## MgCuP (P6<sub>3</sub>mc)
GGA-PBEsol results
bulk elastic modulus: 97 GPa

## zirconium titanate (C2)
GW (G0W0 from PBE) results
computed lowest direct bandgap: 4.718 eV
experimental value: ZrTiO4 (alloy, Pbcn): band gap 3.65 eV (diffuse reflectance at room temperature)

## Rb<sub>2</sub>PtO<sub>2</sub> (Immm)
RPA@r2SCAN results
E<sub>form</sub>: -1.17 eV per atom

## TiHfZn4 (F-43m)
MACE-MPA-0 (machine-learned potential) results
V/N: 15.7 A^3/atom